Calculated properties

cadmium sulfide (CdS) in I-4m2, tetragonal, under +2% of biaxial strain in the (001) plane
functional: PBE0@PBE
calculated largest energy gap near the Fermi level: 2.493 eV
calculated HOMO-LUMO energy gap ΔE_HL: 2.493 eV
observed: unstrained CdS (P63mc): band gap 2.53 eV (298 K)

hafnium oxide (HfO2), (001)-cut slab, about 10 Å thick, with S for the outermost O
functional: HSE06@PBE
calculated bandgap energy: 4.02 eV

NbCrAlC in P6_3mc, hexagonal, Ge_{C}, 1 in 8
functional: SevenNet-l3i5 (machine-learned potential)
ΔE_sub: 1.69 eV

Zr2SnPtS8 in C2/m, monoclinic
functional: r2SCAN+D3(BJ)
conduction-band effective mass: 0.53 m_0

TiTaCo2Si2 in Pmn2_1, orthorhombic
functional: DFT (PBEsol)
atomic volume: 12.8 Å³/atom

ZrTiSi2 in P2_1/m, monoclinic, neutral V_{Si} (next to 2 Si, 3 Ti and 4 Zr), 32-atom cell, from the pure elements
functional: DFT (PBEsol)
E_f: 2.94 eV

MnPtS4 in P2/m, monoclinic, 2D sheet, 1 layer
functional: LDA (VWN)+U
maximum site-projected spin moment: 3.403 μ_B

Si4GeC3 in P-43m, cubic, As_{Ge}, 1 in 4
functional: PET-OMat-S (machine-learned potential)
ΔE_sub: -0.77 eV

lithium peroxide (LiO) in P-62m, hexagonal, neutral V_{Li} (site 2 of 2), 36-atom cell
functional: WC
calculated largest energy gap near the Fermi level: 2.003 eV
calculated HOMO-LUMO energy gap ΔE_HL: 0.000 eV
observed: undoped LiO (P63/mmc): optical gap 3.0 eV (powder, 295 K, UV/Vis diffuse reflectance)

ZrTiN2 in P4/mmm, (110) surface, 6.7 Å film
functional: DFT (PBE)
surface formation energy: 1.21 J/m²

Zn3O2S in Imm2, orthorhombic, (100) facet, 3.5 Å film
functional: HSE06@PBE
calculated minimum direct energy gap: 4.074 eV

PtNi4 in C2/m, monoclinic
functional: RPBE
D(E) averaged from about 0.2 eV below to about 0.2 eV above E_F: 1.524 states/eV per atom
electron spin polarization in an energy window around E_F: -76.97 %
maximum site-projected spin moment: 0.679 μ_B